- Ti2NbSn (Cmcm): MS-B86bl (remark: doubtful: it includes the strain energy of another functional's geometry) formation energy per atom -0.38 eV atom⁻¹
- Ru4Ir5 (I4/mmm): PET-OMAD-S (machine-learned potential) formation energy per atom -0.01 eV atom⁻¹
- Sn3Y5 (I4/mcm): PBEsol formation energy per atom -0.77 eV atom⁻¹ [measured: Sn3Y5 (P63/mcm): formation enthalpy = -0.7545 eV/atom (calorimetry)]
- CuLa3SiSe7 (P63): SevenNet-0 (machine-learned potential) formation energy per atom -1.47 eV atom⁻¹
- In4GaPAs4 (Cm): PBEsol+D3(BJ) (remark: doubtful: it includes the strain energy of another functional's geometry) formation energy per atom -0.17 eV atom⁻¹
- Ga5FeRu4 (P4/mmm): r²SCAN (remark: doubtful) formation energy per atom -0.26 eV atom⁻¹
- ordered Mg0.75Zn0.25InAsSe (R3m): r²SCAN formation energy per atom -0.79 eV atom⁻¹
- Cr5V4 (I4/mmm): r²SCAN formation energy per atom 0.09 eV atom⁻¹
- niobium disulfide (NbS2) (P-6m2): HSE06+D3(BJ) (remark: doubtful: it includes the strain energy of another functional's geometry) formation energy per atom -1.24 eV atom⁻¹ [measured: NbS2 (phase not stated): formation enthalpy = -356 kJ/mol (298.15 K)]
- potassium niobate (KNbO3) (R-3): MS0 (remark: doubtful: it includes the strain energy of another functional's geometry) formation energy per atom -2.72 eV atom⁻¹ [measured: KNbO3 (orthorhombic perovskite, Amm2): formation enthalpy = -1336 kJ/mol (powder, 298 K, oxide melt solution calorimetry with thermochemical cycle)]
- MgLaAu2Zn2 (P-3m1): MACE-MPA-0 (machine-learned potential) formation energy per atom -0.58 eV atom⁻¹
- ordered ZnAl0.5In0.5NO (Pc): r²SCAN formation energy per atom -1.26 eV atom⁻¹
- HfSn2PtSe8 (Cm), sheet, 1 layer: rev-vdW-DF2 formation energy per atom -0.49 eV atom⁻¹
- hafnium diselenide (HfSe2) (R-3m): PET-OMAD-S+D3(BJ) (machine-learned potential) formation energy per atom -1.28 eV atom⁻¹
- Cu2CdSnSe3Te (Cm): r2SCAN+rVV10 (remark: doubtful: it includes the strain energy of another functional's geometry) formation energy per atom -0.37 eV atom⁻¹
- Pt5Co4Fe (Pmmm): r²SCAN (remark: doubtful: it includes the strain energy of another functional's geometry) formation energy per atom -0.19 eV atom⁻¹
- K2RbFrBrCl3 (Pm): PBEsol formation energy per atom -1.92 eV atom⁻¹
- TiBi2 (I4/mcm): r²SCAN formation energy per atom -0.16 eV atom⁻¹
- ordered Hf2Sn0.5Ge0.5 (P4/mcc): r²SCAN formation energy per atom -0.52 eV atom⁻¹
- BaAu2GaSi (P4/nmm): r²SCAN formation energy per atom -0.56 eV atom⁻¹
- AuAg4MgCa (I-4m2): PBEsol formation energy per atom -0.28 eV atom⁻¹
- ordered Al2Se2.5S0.5 (Cm): r2SCAN+D3(BJ) formation energy per atom -1.03 eV atom⁻¹
- SnSi6Ge5 (P1): LDA (remark: doubtful: it includes the strain energy of another functional's geometry) formation energy per atom 0.16 eV atom⁻¹
- TaMo2N3 (P-31m): PET-MAD-S 1.6 (machine-learned potential) formation energy per atom -0.72 eV atom⁻¹
- Li3TaO4 (I-43m): SCAN (remark: doubtful: it includes the strain energy of another functional's geometry) formation energy per atom -2.76 eV atom⁻¹
- Pd3Y3Si2Ge (P-62m): PET-OMat-S (machine-learned potential) formation energy per atom -0.95 eV atom⁻¹
- CaC6 (R-3m): r²SCAN formation energy per atom -0.16 eV atom⁻¹
- AgW (Cmme): r²SCAN formation energy per atom 0.36 eV atom⁻¹
- YHfIr2 (P4/mmm): PET-OMAD-S (machine-learned potential) formation energy per atom -0.86 eV atom⁻¹
- Sb2ScAlO6 (R3m): RPA@r2SCAN formation energy per atom -2.43 eV atom⁻¹
- Au8In2SnPbSb4 (Cmmm): r2SCAN+SOC (remark: doubtful: it includes the strain energy of another functional's geometry) formation energy per atom -0.08 eV atom⁻¹
- Ba2TlPCl2 (P-6m2): PBEsol formation energy per atom -1.38 eV atom⁻¹